K2Na2Sm4Nb2O13 (C2/c) | r2SCAN | K/G: 1.96 | v<sub>l</sub>: 5.35 km s⁻¹ | shear wave velocity: 2.95 km s⁻¹ | average elastic wave velocity v<sub>m</sub>: 3.29 km s⁻¹ | θ<sub>Debye</sub>: 398 K | minimum phonon thermal conductivity: 1.0 W/(m K)
Ti5Co4Ir (P4/mmm) | r2SCAN (remark: metallic, and in good metals electrons carry most of the heat) | K/G: 1.89 | v<sub>l</sub>: 6.09 km s⁻¹ | shear wave velocity: 3.39 km s⁻¹ | average elastic wave velocity v<sub>m</sub>: 3.78 km s⁻¹ | θ<sub>Debye</sub>: 471 K | minimum phonon thermal conductivity: 1.3 W/(m K)
Pd3Au3Ga2 (P-62m) | r2SCAN (remark: metallic, and in good metals electrons carry most of the heat) | K/G: 5.10 | v<sub>l</sub>: 3.77 km s⁻¹ | shear wave velocity: 1.49 km s⁻¹ | average elastic wave velocity v<sub>m</sub>: 1.68 km s⁻¹ | θ<sub>Debye</sub>: 200 K | minimum phonon thermal conductivity: 0.60 W/(m K)
MoNi<sub>2</sub>Pt<sub>2</sub> intermetallic (C2/m, no. 12) | r2SCAN (remark: metallic, and in good metals electrons carry most of the heat) | K/G: 2.56 | v<sub>l</sub>: 5.19 km s⁻¹ | shear wave velocity: 2.63 km s⁻¹ | average elastic wave velocity v<sub>m</sub>: 2.95 km s⁻¹ | θ<sub>Debye</sub>: 370 K | minimum phonon thermal conductivity: 1.0 W/(m K)
HfZrPd intermetallic (I4mm, no. 107) | r2SCAN (remark: metallic, and in good metals electrons carry most of the heat) | K/G: 2.56 | v<sub>l</sub>: 4.41 km s⁻¹ | shear wave velocity: 2.23 km s⁻¹ | average elastic wave velocity v<sub>m</sub>: 2.50 km s⁻¹ | θ<sub>Debye</sub>: 276 K | minimum phonon thermal conductivity: 0.68 W/(m K)
B2 Hf2 Ru5 Si1 (P4/mbm, no. 127) | r2SCAN (remark: metallic, and in good metals electrons carry most of the heat) | K/G: 1.90 | v<sub>l</sub>: 6.26 km s⁻¹ | shear wave velocity: 3.48 km s⁻¹ | average elastic wave velocity v<sub>m</sub>: 3.88 km s⁻¹ | θ<sub>Debye</sub>: 492 K | minimum phonon thermal conductivity: 1.3 W/(m K)
magnesium platinum antimonide (Mg<sub>2</sub>Pt<sub>3</sub>Sb) (R-3m, no. 166) | r2SCAN (remark: metallic, and in good metals electrons carry most of the heat) | K/G: 2.58 | v<sub>l</sub>: 4.36 km s⁻¹ | shear wave velocity: 2.20 km s⁻¹ | average elastic wave velocity v<sub>m</sub>: 2.47 km s⁻¹ | θ<sub>Debye</sub>: 280 K | minimum phonon thermal conductivity: 0.71 W/(m K)
ordered ZnTe<sub>0.8</sub>Se<sub>0.2</sub> (P3m1, no. 156) | r2SCAN+rVV10 | K/G: 2.16 | v<sub>l</sub>: 3.95 km s⁻¹ | shear wave velocity: 2.11 km s⁻¹ | average elastic wave velocity v<sub>m</sub>: 2.36 km s⁻¹ | θ<sub>Debye</sub>: 234 K | minimum phonon thermal conductivity: 0.51 W/(m K)
CuTe (P-3m1) | r2SCAN+rVV10 (remark: metallic, and in good metals electrons carry most of the heat) | K/G: 2.71 | v<sub>l</sub>: 2.71 km s⁻¹ | shear wave velocity: 1.35 km s⁻¹ | average elastic wave velocity v<sub>m</sub>: 1.51 km s⁻¹ | θ<sub>Debye</sub>: 157 K | minimum phonon thermal conductivity: 0.37 W/(m K)
Zr2Co (I4/mcm) | r2SCAN (remark: metallic, and in good metals electrons carry most of the heat) | K/G: 3.84 | v<sub>l</sub>: 4.51 km s⁻¹ | shear wave velocity: 1.98 km s⁻¹ | average elastic wave velocity v<sub>m</sub>: 2.24 km s⁻¹ | θ<sub>Debye</sub>: 251 K | minimum phonon thermal conductivity: 0.67 W/(m K); vs experiment: transverse speed of sound 1.736 km/s (tetragonal CuAl2-type, 300 K, ultrasonic sound velocity), Debye temperature 260 K (polycrystal, calorimetric, T^3 term of low-temperature specific heat at 9 T)
MgTiNi intermetallic (P4/nmm, no. 129) | r2SCAN (remark: metallic, and in good metals electrons carry most of the heat) | K/G: 1.87 | v<sub>l</sub>: 5.46 km s⁻¹ | shear wave velocity: 3.05 km s⁻¹ | average elastic wave velocity v<sub>m</sub>: 3.40 km s⁻¹ | θ<sub>Debye</sub>: 404 K | minimum phonon thermal conductivity: 1.0 W/(m K)
MgCr6P4 (P-6m2) | r2SCAN (remark: metallic, and in good metals electrons carry most of the heat) | K/G: 1.38 | v<sub>l</sub>: 6.35 km s⁻¹ | shear wave velocity: 3.85 km s⁻¹ | average elastic wave velocity v<sub>m</sub>: 4.25 km s⁻¹ | θ<sub>Debye</sub>: 527 K | minimum phonon thermal conductivity: 1.4 W/(m K)
MgAgAs-type ErNiSb | r2SCAN | K/G: 1.56 | v<sub>l</sub>: 4.52 km s⁻¹ | shear wave velocity: 2.66 km s⁻¹ | average elastic wave velocity v<sub>m</sub>: 2.95 km s⁻¹ | θ<sub>Debye</sub>: 320 K | minimum phonon thermal conductivity: 0.73 W/(m K); vs experiment: mean speed of sound 2.75 km/s (half-Heusler (MgAgAs type), ceramic, 300 K, pulse-echo ultrasound)
Zr2CuZn (P4/mmm) | r2SCAN (remark: metallic, and in good metals electrons carry most of the heat) | K/G: 4.29 | v<sub>l</sub>: 4.62 km s⁻¹ | shear wave velocity: 1.95 km s⁻¹ | average elastic wave velocity v<sub>m</sub>: 2.20 km s⁻¹ | θ<sub>Debye</sub>: 251 K | minimum phonon thermal conductivity: 0.70 W/(m K)
niobium gallium nitride (Nb<sub>10</sub>Ga<sub>6</sub>N) (P-31m, no. 162) | r2SCAN (remark: metallic, and in good metals electrons carry most of the heat) | K/G: 1.66 | v<sub>l</sub>: 6.32 km s⁻¹ | shear wave velocity: 3.65 km s⁻¹ | average elastic wave velocity v<sub>m</sub>: 4.05 km s⁻¹ | θ<sub>Debye</sub>: 479 K | minimum phonon thermal conductivity: 1.2 W/(m K)
Ti<sub>2</sub>Zn<sub>3</sub> intermetallic (P4/m, no. 83) | r2SCAN (remark: metallic, and in good metals electrons carry most of the heat) | K/G: 2.23 | v<sub>l</sub>: 5.22 km s⁻¹ | shear wave velocity: 2.76 km s⁻¹ | average elastic wave velocity v<sub>m</sub>: 3.09 km s⁻¹ | θ<sub>Debye</sub>: 372 K | minimum phonon thermal conductivity: 0.98 W/(m K)
LaPd<sub>2</sub>Au<sub>2</sub>Zn intermetallic (Cmmm, no. 65) | r2SCAN (remark: metallic, and in good metals electrons carry most of the heat) | K/G: 3.25 | v<sub>l</sub>: 3.87 km s⁻¹ | shear wave velocity: 1.81 km s⁻¹ | average elastic wave velocity v<sub>m</sub>: 2.04 km s⁻¹ | θ<sub>Debye</sub>: 226 K | minimum phonon thermal conductivity: 0.58 W/(m K)
TaRh<sub>5</sub>Ga<sub>4</sub> intermetallic (P4/mmm, no. 123) | r2SCAN (remark: metallic, and in good metals electrons carry most of the heat) | K/G: 2.37 | v<sub>l</sub>: 5.49 km s⁻¹ | shear wave velocity: 2.85 km s⁻¹ | average elastic wave velocity v<sub>m</sub>: 3.19 km s⁻¹ | θ<sub>Debye</sub>: 395 K | minimum phonon thermal conductivity: 1.1 W/(m K)
ordered Bi<sub>2</sub>Te<sub>1.5</sub>S<sub>1.5</sub> (R3m, no. 160) | r2SCAN+rVV10 | K/G: 1.65 | v<sub>l</sub>: 2.86 km s⁻¹ | shear wave velocity: 1.65 km s⁻¹ | average elastic wave velocity v<sub>m</sub>: 1.83 km s⁻¹ | θ<sub>Debye</sub>: 175 K | minimum phonon thermal conductivity: 0.35 W/(m K)
ScAgAuIn intermetallic (F-43m, no. 216) | r2SCAN (remark: metallic, and in good metals electrons carry most of the heat) | K/G: 3.79 | v<sub>l</sub>: 3.79 km s⁻¹ | shear wave velocity: 1.67 km s⁻¹ | average elastic wave velocity v<sub>m</sub>: 1.89 km s⁻¹ | θ<sub>Debye</sub>: 210 K | minimum phonon thermal conductivity: 0.56 W/(m K)
zirconium manganese nickel silicide (ZrMnNiSi<sub>2</sub>) (I-4m2, no. 119) | r2SCAN (remark: metallic, and in good metals electrons carry most of the heat) | K/G: 1.86 | v<sub>l</sub>: 6.42 km s⁻¹ | shear wave velocity: 3.59 km s⁻¹ | average elastic wave velocity v<sub>m</sub>: 4.00 km s⁻¹ | θ<sub>Debye</sub>: 491 K | minimum phonon thermal conductivity: 1.3 W/(m K)
Y<sub>2</sub>CoIrAl intermetallic (Imm2, no. 44) | r2SCAN (remark: metallic, and in good metals electrons carry most of the heat) | K/G: 2.64 | v<sub>l</sub>: 4.55 km s⁻¹ | shear wave velocity: 2.29 km s⁻¹ | average elastic wave velocity v<sub>m</sub>: 2.56 km s⁻¹ | θ<sub>Debye</sub>: 283 K | minimum phonon thermal conductivity: 0.70 W/(m K)
CoNi<sub>15</sub> intermetallic (P4/mmm, no. 123) | r2SCAN (remark: metallic, and in good metals electrons carry most of the heat) | K/G: 1.99 | v<sub>l</sub>: 6.26 km s⁻¹ | shear wave velocity: 3.43 km s⁻¹ | average elastic wave velocity v<sub>m</sub>: 3.83 km s⁻¹ | θ<sub>Debye</sub>: 519 K | minimum phonon thermal conductivity: 1.5 W/(m K)
La2Hf2O7 (Cmc21) | r2SCAN | K/G: 1.90 | v<sub>l</sub>: 5.04 km s⁻¹ | shear wave velocity: 2.81 km s⁻¹ | average elastic wave velocity v<sub>m</sub>: 3.13 km s⁻¹ | θ<sub>Debye</sub>: 381 K | minimum phonon thermal conductivity: 0.99 W/(m K)